Computed values

Q: What does PBE give for AlGa<sub>2</sub>P<sub>2</sub>As [P3m1]?
A: The direction-averaged hole mass m<sub>h</sub> (harmonic mean) is 0.215 m0, the shear modulus (VRH average) is 46.39 GPa, the Hill-averaged Young's modulus is 114.7 GPa, the c<sub>11</sub> is 141.7 GPa and the c<sub>12</sub> is 41.35 GPa.

Q: What does revPBE give for BiRuO3 [R3m] (remark: doubtful)?
A: The spin polarization around the Fermi energy is -38.17 %.

Q: What does PBE give for Ga<sub>2</sub>Li [Fm-3m] (lattice fixed to that of AuGa<sub>2</sub>) (remark: without LO-TO splitting)?
A: The highest phonon wavenumber at q = 0 (without LO–TO splitting) is 344 cm⁻¹.

Task: estimate the PBE result for AlZr<sub>6</sub>SiC<sub>4</sub> [P-6m2].
Answer: theoretical density 5.762 g/cm3, ⟨d<sub>NN</sub>⟩ 2.404 Å, a-axis lattice constant 3.341 Å, cell parameter along the c axis 19.39 Å and mean first-shell distance ⟨R⟩ for the Zr site 2.329 Å

Q: What does LDA give for Ni (nickel) (at 4.5 GPa)?
A: The mean atomic volume is 10 Å³ per atom.
In the lab, Ni (Fm-3m) at ambient pressure shows a volume of 10.94 Å³/atom (293 K, diffraction).

Q: What does MACE-MPA-0 (machine-learned potential) give for Ni<sub>2</sub>OS [P3m1]?
A: The K<sub>0</sub> is 62 GPa.

Task: estimate the WC result for Al7P3As2Sb2 [R3m] (-4.5% biaxial strain in the (0001) plane).
Answer: mean atomic volume 22 Å³ per atom

Q: What does PBEsol give for CoAg [Cmmm]?
A: The magnetic moment is 0.8 μB/atom.

Q: What does PBE give for rock-salt zirconium nitride [Fm-3m] (+1.5% (001) biaxial strain, out-of-plane dimension fixed)?
A: The electronic DOS in a window of about ±0.2 eV centered on the Fermi energy is 0.349 states/eV per atom, the mean Fermi velocity ⟨v<sub>F</sub>⟩ is 9.756 10⁵ m/s, the E<sub>strain</sub> is 9.942 meV atom⁻¹ and the ⟨σ<sub>∥</sub>⟩ (tension positive) is 8.592 GPa.

Task: estimate the PBEsol result for Ni<sub>2</sub>CoFe [Pmm2].
Answer: heat of formation -0.1 eV/atom

Q: What does PBEsol give for Ru<sub>6</sub>La<sub>2</sub>SiGe<sub>3</sub> [P-6m2] (biaxially strained by -1.2% in the (0001) plane)?
A: The mean atomic volume is 17 Å³ per atom.

Q: What does PBEsol give for ZnMgO<sub>2</sub> [P4/mmm]?
A: The mean atomic volume is 10 Å³ per atom.